Calculated properties

| Crystal | Space group | Case | Theory | Remark | Result | expt. |
|---|---|---|---|---|---|---|
| NaAlP2S6 | Fdd2, orthorhombic | neutral vacancy on the Al sublattice (V(Al)), 40-atom cell | r²SCAN+D3(BJ)-ATM | - | calculated largest energy gap near the Fermi level 1.540 eV; calculated energy of the lowest unoccupied state relative to the highest occupied state 0.351 eV | - |
| ReCl2Br2 | Immm | - | HSE06+D3(BJ) | - | calculated largest energy gap near the Fermi level 2.151 eV; calculated energy of the lowest unoccupied state relative to the highest occupied state 2.151 eV; maximum atom-resolved spin moment 1.380 μ_B | - |
| chalcopyrite ZnSiAs2 | - | substitutional Nb impurity at the Zn site (Nb(Zn)), 10% Nb | HSE06 | doubtful | calculated largest energy gap near the Fermi level 0.607 eV | undoped ZnSiAs2 (chalcopyrite, I-42d): band gap 1.74 eV (300 K) |
| cesium strontium fluoride CsSrF3 | P4/mbm, tetragonal | neutral vacancy on the F sublattice (V(F)) (4-fold site), 40-atom cell | BLYP | doubtful: a missing or small moment may come from starting with too little spin, or none | calculated largest energy gap near the Fermi level 5.592 eV; calculated energy of the lowest unoccupied state relative to the highest occupied state 0.000 eV | - |
| SrV2P4O14 | P-1 | As substituting for P (site 1 of 2), 1 in 8 | HSE06 | doubtful | calculated largest energy gap near the Fermi level 3.167 eV | - |
| stannite Cu2CdGeSe4 | - | substitutional Au impurity at the Cu site (Au(Cu)), 12.5% Au | HSE06 | - | calculated largest energy gap near the Fermi level 0.800 eV; calculated energy of the lowest unoccupied state relative to the highest occupied state 0.800 eV | undoped Cu2CdGeSe4 (tetragonal stannite, I-42m): band gap 1.2 eV (single crystal, 300 K, optical absorption) |
| Pb3SnSSe3 | Amm2, orthorhombic | neutral native Se interstitial (Se(i)), 32-atom cell | HSEsol | doubtful: the cells may differ in a second way, such as a distortion that only some of them made, so their differences needn't come from the stated change | calculated largest energy gap near the Fermi level 0.237 eV; calculated energy of the lowest unoccupied state relative to the highest occupied state 0.237 eV | - |
| potassium rhodium selenide KRhSe2 | R-3m, rhombohedral | substitutional Ca impurity at the K site (Ca(K)), 1 in 7 | HSE06 | - | calculated largest energy gap near the Fermi level 1.628 eV; calculated energy of the lowest unoccupied state relative to the highest occupied state 0.000 eV | - |